Computed values

DFT-PBE run on Ag2Cu2Al (R3m) (remark: doubtful: the k-mesh, or the interpolation on it, may be too coarse) finished: density of states within about 0.2 eV of the Fermi energy = 0.280 states/eV per atom
DFT-PBE run on LaMnSi2 (Cmcm) finished: magnetic moment = 0.46 Bohr magnetons per atom [measured: saturation moment per atom = 0.45 μB (powder, 4.2 K, magnetisation extrapolated to infinite field)]
PBE0@PBE run on In2GaAlP4 (I-4), +1% biaxial strain in the (100) plane finished: calculated Eg^dir = 2.813 eV
DFT-PBEsol run on chalcopyrite magnesium silicon diphosphide, +1.6% [001] uniaxial strain finished: volume = 20.8 Å^3/atom [measured: unstrained MgSiP2 (I-42d): volume = 20.65 Å³/atom (diffraction)]
DFT-PBE run on SnGeSi2O8 (C2), (001)-plane biaxial strain: +1.5% finished: longest O–X distance (X = first-shell neighbor) = 1.758 Å, perpendicular strain ε⊥ along the (001) normal = -0.475 %
EAM (force field) run on Pt2CuAl (P4/mmm), -1.5% uniaxial strain along [110] (remark: doubtful: it relaxed to a cell whose proportions differ from the given one's by over 8%) finished: energy relative to the unstrained structure = 1.816 meV atom⁻¹, axial stress under uniaxial loading (tensile positive) = -2.784 GPa
DFT-PBEsol run on VTaNbC3 (C2/m), C2/m ordering, 56% unlike pairs finished: density of states within about 0.4 eV of the Fermi energy = 0.421 states/eV per atom, E_rel (reference: C2/m ordering, 67% unlike pairs) = 0.656 meV atom⁻¹
PET-OMat-S (machine-learned potential) run on RhAl3 (P-6m2) finished: min. optical phonon freq. at Γ (imag. as negative) = 84.55 cm-1
DFT-PBEsol run on ThSb2 (thorium diantimonide) (P4/nmm), (110)-plane biaxial strain: -0.75% (remark: without LO-TO splitting) finished: highest optical phonon frequency at Γ = 152 cm-1
DFT-PBEsol run on ThIr2Si2 (P4/nmm), +3% biaxial strain in the (001) plane (remark: without LO-TO splitting) finished: highest optical phonon frequency at Γ = 433 cm-1
DFT-PBE run on Cu3NbSe3S (R3m), (11-20)-plane biaxial strain: +2% finished: hole effective mass (harmonic mean over directions) = 0.673 m₀, energy relative to the unstrained structure = 3.657 meV atom⁻¹, average in-plane normal stress (+ tensile, − compressive) = 1.336 GPa
DFT (LDA) run on β-bismuth(I) iodide, (100)-plane biaxial strain: +1.2% finished: calculated E_gap = 0.34 eV [measured: unstrained BiI (C2/m): band gap = 0.09 eV (ARPES)]
DFT-PBE run on PrFe6In3Al (R-3c) finished: volume = 18.6 Å^3/atom
DFT (r2SCAN) run on MgZnMn3O8 (P6_3mc) finished: magnetic moment = 0.69 Bohr magnetons per atom
PBE+D3(BJ) run on rock-salt zinc(II) oxide (Fm-3m), (001)-plane biaxial strain: +1.6% finished: hole effective mass (harmonic mean over directions) = 0.759 m₀, energy relative to the unstrained structure = 3.124 meV atom⁻¹, average in-plane normal stress (+ tensile, − compressive) = 3.025 GPa [measured: unstrained ZnO (wurtzite, P63mc): hole mass = 0.59 m_e (single value)]
PBE+D3 run on Zn5S4Se (R3m) finished: calculated Eg^dir = 1.966 eV